Computed values

formula; space group; expt.; method; result
NaPtTeO6; P-31c; -; HSE06; calculated direct band gap 0.62 eV
Ca2ZrS4; Pbam; -; HSE06; "calculated direct band gap 2.16 eV; calculated energy gap including spin-orbit interaction 2.16 eV"
LiVN2; I-42d; -; HSE06; "calculated direct band gap 2.68 eV; calculated energy gap including spin-orbit interaction 2.26 eV"
lanthanum aluminate; Imma; "LaAlO3 (R-3c): band gap = 5.6 eV (single crystal, optical measurement); LaAlO3 (perovskite, R-3c): band gap = 5.6 eV"; HSE06; "calculated direct band gap 5.20 eV; calculated energy gap including spin-orbit interaction 5.13 eV"